Compound  Symmetry  System  Method  Remark  Result  experiment
Hf2ZrTiO8  P-42m  tantalum incorporated on the zirconium sublattice (Ta_Zr), substituted fraction x = 1/4  r2SCAN+D3(BJ)-ATM  -  total spin magnetic moment of the cell 1 μB; highest spin moment of any atom 0.346 μB  -
(11-20)-oriented Ge3SSeTe surface  P3m1  7.9 Å thin film  DFT-PBEsol  -  average distance from each atom to its closest neighbor 2.538 Å; vertical distance between the film's topmost and bottommost nuclei 6.383 Å; minimum distance between any two atoms 2.402 Å  -
InSb3Te6  -  neutral antisite tellurium on the antimony sublattice (Te_Sb) (site 1 of 3) in a sheet, pure-element reservoirs, 20-atom supercell  PBE+D3  doubtful: it includes the strain energy of another functional's geometry  defect formation energy 0.79 eV  -
(11-20)-oriented wurtzite aluminum monophosphide surface  -  7.7 Å thin film  WC  doubtful: it includes the strain energy of another functional's geometry  surface energy γ 0.91 J/m²  -
HfZr2TiO8  P-42m  nitrogen incorporated on the oxygen sublattice (N_O) (3-fold site), with 12.5% nitrogen  HSE03  doubtful  calculated widest band gap in the vicinity of the Fermi level 2.489 eV  -
Ga2AlAsSb2  Cm  neutral arsenic vacancy (V_As) (site 2 of 2), pure-element reservoirs, 36-atom supercell  DFT (LDA)  doubtful: it includes the strain energy of another functional's geometry  defect formation energy 3.17 eV  -
Si2CGe  P-4m2  -  DFT-PBE  -  D(E) averaged from about 0.4 eV below to about 0.4 eV above EF 0.189 states/eV per atom  -
SnSiGeO6  P1  -  DFT (r2SCAN)  -  electron effective mass 0.48 m_e  -
α-titanous chloride  -  neutral titanium vacancy (V_Ti), 32 atoms/cell  PBE+D3(BJ)  doubtful  D(E) averaged from about 0.4 eV below to about 0.4 eV above EF 0.497 states/eV per atom; spin polarization around the Fermi energy 72.60 %  -
Cu2HgSiSe4  I-4  B substituting for Si, 1 in 4  DFT (LDA)  doubtful: it includes the strain energy of another functional's geometry  substitutional energy 1.18 eV  -
titanium(III) nitride  I4/mmm  -0.75% biaxial strain in the (001) plane  DFT-PBEsol  -  lattice parameter a 2.951 Å; lattice constant c 4.218 Å  -
HfZr2GeSi2N8  Pm  -  DFT-PBEsol  doubtful  orientationally averaged effective hole mass (harmonic average) 1.512 m_e  -
Ni  Fm-3m  -  AM05  -  D(E) averaged from about 0.4 eV below to about 0.4 eV above EF 1.542 states/eV per atom; spin polarization around the Fermi energy -65.38 %; highest spin moment of any atom 0.656 μB  ordered moment = 0.6 μB (for Ni, reduced to saturation at 0 K)
Al2Cu  -  film, in (110) orientation,, ~12 Å thick, outermost Al replaced by In  DFT-PBE  -  D(E) averaged from about 0.2 eV below to about 0.2 eV above EF 0.332 states/eV per atom  -
gallium monosulfide  P-6m2  -  r2SCAN+D3(BJ)  -  lattice parameter a 3.576 Å; lattice constant c 15.49 Å; crystal density 3.943 g/cm3; average distance from each atom to its closest neighbor 2.325 Å; mean interlayer distance 7.744 Å  GaS (hexagonal, P63/mmc): density = 3.8 g/cm³ (298 K)
SrCaHfZrO6  I-4  -  MACE-MPA-0 (machine-learned potential)  doubtful: the cell and its end members may not have kept one structure  mixing enthalpy with respect to I-42m SrCaHf2O6 and I-42m SrCaZr2O6 0.601 meV atom⁻¹  -